Calculated properties

MACE-MPA-0 (machine-learned potential) run on ZnCSe3 [R-3c] finished: compression modulus = 39 GPa
GGA-PBEsol run on rutile-type osmium dioxide, external pressure of 5 GPa finished: lattice parameter a = 4.441 angstrom, c-axis lattice parameter = 3.186 angstrom, crystallographic density D_x = 11.75 g cm⁻³, mean distance to the closest neighbouring atom = 1.941 angstrom, minimum first-shell coordination distance d_min of Os = 1.941 angstrom, distance from osmium to the furthest atom in its first coordination sphere = 1.994 angstrom [observed: OsO2 (P42/mnm) at ambient pressure: density 11.37 g/cm³ (single crystal); OsO2 (tetragonal, P42/mnm) at ambient pressure: a = 4.51, c = 3.19 Å]
GGA-PBE run on BiMgK [P4/nmm] finished: calculated E_g^dir = 0.524 eV [observed: band gap 0.02 eV (single crystal, 5.2 K, scanning tunnelling spectroscopy)]
LDA+SOC run on TiTaMoAl [P4mm] finished: N(E) within ~0.2 eV of E_F = 0.512 states/eV per atom